Calculated properties

* SnPbO₂ (Pma2, #28), (001)-plane biaxial strain: -1%: rev-vdW-DF2 lattice constant a 4.567 Å, lattice constant b 5.508 Å, lattice constant c 5.876 Å, density 8.041 g/cm³, mean distance to the nearest neighbour 2.171 Å, shortest distance from Sn to its first shell of neighbours 2.114 Å
* TiZrHf₂N₄ (Cmmm, #65): PET-OMAD-S (machine-learned potential) (remark: without LO-TO splitting) top optical phonon 587 cm-1
* MoSiC₂ (P4̄m2, #115), (001)-plane biaxial strain: +1%: WC density of states within about 0.2 eV of the Fermi level 0.681 states/eV per atom, mean Fermi velocity 3.851 10⁵ m/s
* Ga2Al2N3P (Cm), +1.2% uniaxial strain along [010]: revPBE calculated band gap 0.00 eV
* ReWO₆ (P4/mmm, #123): PET-OMAD-S (machine-learned potential) bulk modulus 240 GPa
* InB3Al2N6 (P3m1): DFT-PBEsol volume 8.9 Å³/atom
* rhombohedral YOF: HSE03 calculated band gap 6.40 eV; vs measured: band gap = 7.2 eV (powder)
* rocksalt ZnSe: DFT (LDA) density 6.803 g/cm³, mean distance to the nearest neighbour 2.602 Å, lattice constant a 5.204 Å, shortest distance from Zn to another atom 2.602 Å; vs measured: ZnSe (F-43m): density = 5.26 g/cm³ (300 K)
* WTe₂, two-dimensional crystal: DFT-r2SCAN ionization energy 4.86 eV
* V₂SSe₂ (P3̄m1, #164): PBE+D3(BJ) energy of formation -0.39 eV/atom
* AlGa₂InO₆ (R3, #146), -1.5% strain applied along the [11̄00] axis: PBE+D3(BJ) calculated band gap 2.91 eV
* Ni₃Co₂Tb (Cmmm, #65), (100)-plane biaxial strain: +1%: DFT-PBEsol longest distance from Tb to its first shell of neighbours 3.133 Å, strain normal to the (100) plane -0.847 %
* wurtzite-derived ZnSiN₂, at a pressure of 15 GPa: DFT (LDA) volume 9.5 Å³/atom
* In₅AlPAs₅ (Pm, #6): PBE+D3(BJ) (remark: doubtful: it includes the strain energy of another functional's geometry) energy of formation -0.19 eV/atom
* Tl₂Ba (P6₃/mmc, #194), (0001) in-plane biaxial strain of +1.5%, no out-of-plane cell relaxation: DFT-PBEsol (remark: doubtful) density of states within about 0.2 eV of the Fermi level 0.197 states/eV per atom
* Hg₂GeSe₄ (I4̄, #82), (100)-plane biaxial strain: +1.5%: HSE06@PBE calculated smallest direct gap 1.141 eV; vs measured: unstrained Hg2GeSe4 (I-4): band gap = 1.17 eV (powder, UV-vis diffuse reflectance)
* In₂Mg₂O₅ (P6₃/mmc, #194): DFT-PBE shear modulus (Hill average) 43.80 GPa, Young's modulus (Hill average) 117.8 GPa, elastic constant C11 198.8 GPa, elastic constant C12 131.9 GPa, elastic constant C13 73.84 GPa
* FeB4 (Pnnm): DFT-PBEsol longest distance from Fe to its first shell of neighbours 2.230 Å
* HfSi (Cmmm), on the lattice of TiSi: DFT-PBEsol mean distance to the nearest neighbour 2.621 Å, mean distance from the Hf site to its 12 nearest neighbours 2.718 Å
* HfSSe (P3m1, #156), (0001)-plane biaxial strain: -1%: PBE+D3(BJ) energy relative to the unstrained cell 2.375 meV/atom, mean in-plane stress, positive in tension -1.614 GPa
* zincblende CdS, (111)-plane biaxial strain: +1.5%: PET-MAD-S 1.6+D3(BJ) (machine-learned potential) energy relative to the unstrained cell 3.362 meV/atom, mean in-plane stress, positive in tension 1.389 GPa
* In₃B₂N₅ (R3m, #160): DFT-PBE hole mass (harmonic mean over directions) 0.205 m_e
* In6PAs3Sb2 (P3m1), -1.2% biaxial strain in the (0001) plane: PET-MAD-S 1.6 (machine-learned potential) volume 29.5 Å³/atom
* BiIn (P4/nmm, #129): DFT-PBEsol lattice constant a 4.888 Å, lattice constant c 4.865 Å, density 9.252 g/cm³, mean distance to the nearest neighbour 3.120 Å; vs measured: a = 5.015 Å (tetragonal PbO (B10) type, X-ray diffraction)
* Sr2HfSnO6 (Fm-3m), at 6 GPa: DFT (LDA) volume 12.9 Å³/atom
* PbSiGe2 (Pmm2), +3% uniaxial strain along [100]: rev-vdW-DF2 (remark: doubtful) density of states within about 0.2 eV of the Fermi level 0.112 states/eV per atom
* PtCo₄Fe₃ (I4/mmm, #139): DFT (LDA) calculated band gap 0.00 eV
* BaNiAl4O8 (Imm2): PBE+U calculated gap between filled and empty bands at the mesh's k-points, which can be wider than the band gap (0 if under 0.1 eV) 3.46 eV
* zincblende CdSe (F4̄3m, #216), (001)-plane biaxial strain: +2%: DFT-PBE lowest optical phonon at the zone centre (negative if imaginary) 151.5 cm⁻¹
* SnMg₂SiO₆ (R3, #146), (0001) in-plane biaxial strain of +3%, no out-of-plane cell relaxation: DFT-r2SCAN mean electron mass 0.37 m_e
* NiPb2 (Pnnm), on the lattice of NiSb2: SCAN density of states within about 0.2 eV of the Fermi level 0.530 states/eV per atom
* SnZrCo₂H₆ (Amm2, #38), FM ordering: DFT (LDA) density of states within about 0.2 eV of the Fermi level 0.488 states/eV per atom